First-principles data

Calculations on PtNi4In (space group P-6m2) with PBEsol yield a magnetic moment of 0.13 μB per atom. Calculations on tetragonal UNi2P2 (space group I4/mmm) (uniaxial [110] strain of +2.25%, laterally clamped) with PBEsol+SOC yield a magnetic moment of 0.29 μB per atom. Calculations on orthorhombic Ti2FeIr2PdZnGa (space group I212121) (uniaxial [100] strain of +2.4%, laterally clamped) with PBEsol yield a magnetic moment of 0.04 μB per atom. In the lab, HfCo2Ga (Fm-3m) shows a saturation moment per atom of 0.15 μB. With r²SCAN, we obtain for HfCo2Ga (space group Fm-3m) a magnetic moment of 0.25 μB per atom. With HSEsol, we obtain for orthorhombic Co2Pd2Cu3 (space group Imm2) (-1% axial strain in the [100] direction) a magnetic moment of 0.71 μB per atom. With r²SCAN, we obtain for tetragonal HfZrIr2Co2In2 (space group P-4m2) (-2.4% biaxial strain parallel to (001)) a magnetic moment of 0.26 μB per atom. With r²SCAN, we obtain for tetragonal ZrRuCoGa (space group P4/nmm) a magnetic moment of 0.05 μB per atom. Calculations on a 2D sheet of vanadium(III) oxychloride with BLYP yield a magnetic moment of 0.67 μB per atom. Calculations on tetragonal Mn2NiGa3 (space group P4/mmm) with PBEsol yield a magnetic moment of 0.74 μB per atom. With HSE06, we obtain for tetragonal Eu4Sb2O (space group I4/mmm) (+0.8% biaxial strain parallel to (001)) a magnetic moment of 4.00 μB per atom. With rev-vdW-DF2, we obtain for rhombohedral VMn3Te8 (space group R-3m) a magnetic moment of 0.83 μB per atom. With HSE06, we obtain for tetragonal Sr2VS4 (space group I4/mmm) a magnetic moment of 0.14 μB per atom. With PBEsol+SOC, we obtain for cubic Co3Si (space group Fm-3m) (using the Ru3Si cell parameters) a magnetic moment of 1.11 μB per atom. Calculations on tetragonal Ag2MnSiS4 (space group I-42m) (spin spiral, turn angle 120°) with PBEsol yield a magnetic moment of 0.00 μB per atom. Calculations on rhombohedral Ru3AlCo3 (space group R3m) with PBEsol (remark: not the ground state) yield a magnetic moment of 0.53 μB per atom. With PBEsol, we obtain for BaBe2NiB2O6F2 (space group P-3) a magnetic moment of 0.14 μB per atom.